Q: What does DFT-PBEsol give for Ta2MoN3 in P-62m?
A: The c33 is 650.1 GPa, the c44 is 163.6 GPa, the orientationally averaged unscreened plasma frequency is 4.426 eV, the Drude plasma frequency for light polarized in the basal plane is 3.741 eV, the intraband plasma frequency ωp (E ∥ c) is 5.548 eV and the direction-averaged ρλ is 10.23 10⁻¹⁶ Ω m².

Task: estimate the DFT-PBEsol result for HgH2 in P42/mnm.
Answer: c33 23.87 GPa, c44 7.50 GPa and Poisson's ratio (Voigt–Reuss–Hill average) 0.296

Q: What does DFT-PBEsol give for hexagonal Sn2Cu3Ni3 in P-6m2, hexagonal?
A: The c33 is 271.1 GPa, the c44 is 60.31 GPa, the Poisson's ratio (Voigt–Reuss–Hill average) is 0.340, the speed of sound (longitudinal, polycrystalline) is 4.967 km s⁻¹, the polycrystalline shear wave velocity is 2.447 km s⁻¹ and the Debye characteristic temperature from elastic data is 347.5 K.

Q: What does DFT-PBEsol give for trigonal ordered Sc0.5Ga0.5N in P3m1, trigonal (constrained to the ScInN2 lattice)?
A: The c33 is 142.1 GPa, the c44 is 56.17 GPa, the Poisson's ratio (Voigt–Reuss–Hill average) is 0.216, the speed of sound (longitudinal, polycrystalline) is 6.218 km s⁻¹, the polycrystalline shear wave velocity is 3.741 km s⁻¹ and the Debye characteristic temperature from elastic data is 501.9 K.

Q: What does WC give for KYS2 in R-3m?
A: The c33 is 76.96 GPa, the c44 is 28.65 GPa, the Poisson's ratio (Voigt–Reuss–Hill average) is 0.233, the speed of sound (longitudinal, polycrystalline) is 5.253 km s⁻¹, the polycrystalline shear wave velocity is 3.099 km s⁻¹ and the Debye characteristic temperature from elastic data is 348.8 K.

Task: estimate the DFT-PBEsol result for trigonal ordered Mg0.5Zn0.5O in P3m1, trigonal ((0001) biaxial strain, ε = +1%).
Answer: c33 146.4 GPa, c44 46.35 GPa, E_strain 1.168 meV per atom, mean biaxial stress (tension positive) 1.876 GPa, Poisson's ratio (Voigt–Reuss–Hill average) 0.350 and speed of sound (longitudinal, polycrystalline) 6.547 km s⁻¹

Task: estimate the DFT (r2SCAN) result for HfRuPdSi2 in I-4m2.
Answer: c33 352.5 GPa, c44 77.11 GPa, orientationally averaged unscreened plasma frequency 4.971 eV, Drude plasma frequency for light polarized in the basal plane 4.261 eV, intraband plasma frequency ωp (E ∥ c) 6.149 eV and direction-averaged ρλ 12.93 10⁻¹⁶ Ω m²

Q: What does DFT-PBEsol give for rhombohedral barium carbonate (BaCO3) in R3m, rhombohedral (+1.5% uniaxial deformation along [0001])?
A: The c33 is 40.33 GPa, the c44 is 19.77 GPa, the E_strain is 0.147 meV per atom, the uniaxial normal stress (compression negative) is 0.364 GPa, the Poisson's ratio (Voigt–Reuss–Hill average) is 0.287 and the speed of sound (longitudinal, polycrystalline) is 4.268 km s⁻¹.

Task: estimate the DFT-PBEsol result for tetragonal AlB3N4 in P-4m2, tetragonal.
Answer: c33 653.8 GPa, c44 262.8 GPa, Poisson's ratio (Voigt–Reuss–Hill average) 0.191, Vickers hardness HV from an empirical formula 37.72 GPa, speed of sound (longitudinal, polycrystalline) 13.73 km s⁻¹ and polycrystalline shear wave velocity 8.485 km s⁻¹

Task: estimate the DFT-PBEsol result for rhombohedral YScN2 in R3m, rhombohedral.
Answer: c33 217.4 GPa, c44 25.11 GPa, Poisson's ratio (Voigt–Reuss–Hill average) 0.383, speed of sound (longitudinal, polycrystalline) 6.458 km s⁻¹, polycrystalline shear wave velocity 2.817 km s⁻¹ and Debye characteristic temperature from elastic data 375.8 K

Task: estimate the DFT (r2SCAN) result for trigonal Zr2HfC2N in P3m1, trigonal.
Answer: c33 483.5 GPa, c44 188.3 GPa, orientationally averaged unscreened plasma frequency 5.209 eV, Drude plasma frequency for light polarized in the basal plane 5.715 eV, intraband plasma frequency ωp (E ∥ c) 4.008 eV and direction-averaged ρλ 16.40 10⁻¹⁶ Ω m²

Task: estimate the DFT-PBEsol result for hexagonal AgScO2 in P6_3/mmc, hexagonal.
Answer: c33 355.3 GPa, c44 12.90 GPa and Poisson's ratio (Voigt–Reuss–Hill average) 0.367

Q: What does DFT-PBEsol give for hexagonal MoSiC2 in P6_3mc, hexagonal?
A: The c33 is 454.2 GPa, the c44 is 75.44 GPa, the Poisson's ratio (Voigt–Reuss–Hill average) is 0.301, the speed of sound (longitudinal, polycrystalline) is 8.208 km s⁻¹, the polycrystalline shear wave velocity is 4.378 km s⁻¹ and the Debye characteristic temperature from elastic data is 645.1 K.

Task: estimate the DFT-PBEsol result for tetragonal BNO4 in I-4, tetragonal.
Answer: c33 237.5 GPa, c44 133.1 GPa, Poisson's ratio (Voigt–Reuss–Hill average) 0.183, speed of sound (longitudinal, polycrystalline) 9.072 km s⁻¹, polycrystalline shear wave velocity 5.652 km s⁻¹ and Debye characteristic temperature from elastic data 924.9 K

Task: estimate the DFT-PBEsol result for RbO in P63/mmc.
Answer: c33 26.06 GPa, c44 15.83 GPa, Poisson's ratio (Voigt–Reuss–Hill average) 0.312, speed of sound (longitudinal, polycrystalline) 3.273 km s⁻¹, polycrystalline shear wave velocity 1.710 km s⁻¹ and Debye characteristic temperature from elastic data 208.0 K

Task: estimate the DFT-PBEsol result for tetragonal Cu2BaSe2 in I4/mmm, tetragonal.
Answer: c33 103.4 GPa, c44 18.20 GPa, Poisson's ratio (Voigt–Reuss–Hill average) 0.332, speed of sound (longitudinal, polycrystalline) 3.802 km s⁻¹, polycrystalline shear wave velocity 1.906 km s⁻¹ and Debye characteristic temperature from elastic data 232.2 K

Q: What does DFT-PBEsol give for rhombohedral germanium telluride (at 1 gigapascals)?
A: The c33 is 65.77 GPa, the c44 is 48.72 GPa, the Poisson's ratio (Voigt–Reuss–Hill average) is 0.202, the speed of sound (longitudinal, polycrystalline) is 3.913 km s⁻¹, the polycrystalline shear wave velocity is 2.390 km s⁻¹ and the Debye characteristic temperature from elastic data is 266.6 K.
As measured, GeTe (R3m) at ambient pressure has a longitudinal speed of sound of 3.3 km/s (polycrystal, resonant ultrasound spectroscopy), a transverse speed of sound of 1.8 km/s (polycrystal, resonant ultrasound spectroscopy) and a Debye temperature of 166 K (calorimetric, from liquid-helium-range heat capacity). As measured, GeTe (rhombohedral, R3m) at ambient pressure has a Poisson's ratio of 0.25 (ceramic, 300 K, derived from ultrasonic sound velocities).

Task: estimate the DFT (r2SCAN) result for tetragonal W2Nb2C3 in I4/mmm, tetragonal.
Answer: c33 549.5 GPa, c44 135.1 GPa, Poisson's ratio (Voigt–Reuss–Hill average) 0.262, speed of sound (longitudinal, polycrystalline) 6.664 km s⁻¹, polycrystalline shear wave velocity 3.786 km s⁻¹ and Debye characteristic temperature from elastic data 547.7 K

Q: What does DFT-PBEsol give for alpha-AgGaO2 in R-3m?
A: The c33 is 438.4 GPa, the c44 is 16.29 GPa and the Poisson's ratio (Voigt–Reuss–Hill average) is 0.357.

Task: estimate the AM05 result for tetragonal B3N2P in I-4m2, tetragonal.
Answer: c33 568.3 GPa, c44 295.3 GPa, Poisson's ratio (Voigt–Reuss–Hill average) 0.147, Vickers hardness HV from an empirical formula 38.37 GPa, speed of sound (longitudinal, polycrystalline) 13.56 km s⁻¹ and polycrystalline shear wave velocity 8.727 km s⁻¹

Q: What does DFT-PBEsol give for tetragonal ordered Mg0.5Hg0.5Se in P-4m2, tetragonal?
A: The c33 is 55.61 GPa, the c44 is 20.78 GPa, the Poisson's ratio (Voigt–Reuss–Hill average) is 0.366, the speed of sound (longitudinal, polycrystalline) is 3.437 km s⁻¹, the polycrystalline shear wave velocity is 1.581 km s⁻¹ and the Debye characteristic temperature from elastic data is 175.7 K.

Task: estimate the DFT-PBEsol result for tetragonal GaBAs2 in P-4m2, tetragonal.
Answer: c33 180.5 GPa, c44 80.46 GPa, Poisson's ratio (Voigt–Reuss–Hill average) 0.217, Vickers hardness HV from an empirical formula 10.14 GPa, speed of sound (longitudinal, polycrystalline) 5.887 km s⁻¹ and polycrystalline shear wave velocity 3.538 km s⁻¹

Q: What does DFT-PBEsol give for tetragonal ordered Mg0.75Zn0.25O in I4/mmm, tetragonal?
A: The c33 is 278.5 GPa, the c44 is 127.0 GPa, the Poisson's ratio (Voigt–Reuss–Hill average) is 0.229, the speed of sound (longitudinal, polycrystalline) is 8.371 km s⁻¹, the polycrystalline shear wave velocity is 4.960 km s⁻¹ and the Debye characteristic temperature from elastic data is 773.7 K.

Task: estimate the DFT-PBEsol result for NaAlSi in P4/nmm.
Answer: c33 67.01 GPa, c44 23.67 GPa, Poisson's ratio (Voigt–Reuss–Hill average) 0.293, speed of sound (longitudinal, polycrystalline) 5.767 km s⁻¹, polycrystalline shear wave velocity 3.122 km s⁻¹ and Debye characteristic temperature from elastic data 379.2 K
Measurements on NaAlSi (P4/nmm) find a Debye temperature of 385 K (tetragonal anti-PbFCl type, calorimetric, low-temperature heat capacity).

Task: estimate the DFT-PBEsol result for hexagonal SnNaN in P6_3mc, hexagonal.
Answer: c33 89.08 GPa, c44 15.39 GPa, Poisson's ratio (Voigt–Reuss–Hill average) 0.253, speed of sound (longitudinal, polycrystalline) 4.561 km s⁻¹, polycrystalline shear wave velocity 2.623 km s⁻¹ and Debye characteristic temperature from elastic data 335.2 K

Task: estimate the DFT-PBEsol result for NaHF2 in R-3m (at 2 GPa).
Answer: c33 119.2 GPa, c44 2.24 GPa and Poisson's ratio (Voigt–Reuss–Hill average) 0.417

Q: What does DFT (r2SCAN) give for W3Nb2 in I4/mmm?
A: The c33 is 415.1 GPa, the c44 is 88.94 GPa, the orientationally averaged unscreened plasma frequency is 7.069 eV, the Drude plasma frequency for light polarized in the basal plane is 7.350 eV, the intraband plasma frequency ωp (E ∥ c) is 6.471 eV and the direction-averaged ρλ is 8.653 10⁻¹⁶ Ω m².

Q: What does DFT (r2SCAN) give for tetragonal Zr3RuN4 in I4/mmm, tetragonal?
A: The c33 is 577.8 GPa, the c44 is 83.74 GPa, the Poisson's ratio (Voigt–Reuss–Hill average) is 0.313, the speed of sound (longitudinal, polycrystalline) is 7.357 km s⁻¹, the polycrystalline shear wave velocity is 3.835 km s⁻¹ and the Debye characteristic temperature from elastic data is 564.6 K.

Task: estimate the DFT (r2SCAN) result for AlB2-type YB2 in P6/mmm.
Answer: c33 354.7 GPa, c44 168.0 GPa, orientationally averaged unscreened plasma frequency 5.211 eV, Drude plasma frequency for light polarized in the basal plane 5.403 eV, intraband plasma frequency ωp (E ∥ c) 4.803 eV and direction-averaged ρλ 12.24 10⁻¹⁶ Ω m²

Q: What does DFT-PBEsol give for gallium nitride (GaN) (at 6 gigapascals)?
A: The c33 is 415.0 GPa, the c44 is 91.02 GPa, the Poisson's ratio (Voigt–Reuss–Hill average) is 0.287, the speed of sound (longitudinal, polycrystalline) is 7.554 km s⁻¹, the polycrystalline shear wave velocity is 4.130 km s⁻¹ and the Debye characteristic temperature from elastic data is 615.7 K.
When GaN (P63mc) at ambient pressure is measured, the C33 is 398 GPa (single crystal, 300 K), the Poisson's ratio is 0.18 (single crystal, 298 K), the transverse speed of sound is 4.444 km/s (single crystal, average of measured single-crystal elastic constants) and the Debye temperature is 600 K (298 K). When GaN (wurtzite, P63mc) at ambient pressure is measured, the C44 is 105 GPa and the longitudinal speed of sound is 8 km/s.

Q: What does DFT-PBEsol give for tetragonal PtNa2H4 in I4/mmm, tetragonal?
A: The c33 is 48.45 GPa, the c44 is 10.35 GPa, the Poisson's ratio (Voigt–Reuss–Hill average) is 0.275, the speed of sound (longitudinal, polycrystalline) is 3.073 km s⁻¹, the polycrystalline shear wave velocity is 1.713 km s⁻¹ and the Debye characteristic temperature from elastic data is 242.8 K.

Task: estimate the DFT-PBEsol result for ZnInGaSe4 in I-4.
Answer: c33 55.78 GPa, c44 26.94 GPa, highest zone-center phonon frequency of the computed cell 246.2 cm-1, energy relative to the composition-weighted average of ZnIn2Se4 and ZnGa2Se4 in their I-4 forms 1.452 meV per atom, Poisson's ratio (Voigt–Reuss–Hill average) 0.266 and speed of sound (longitudinal, polycrystalline) 3.556 km s⁻¹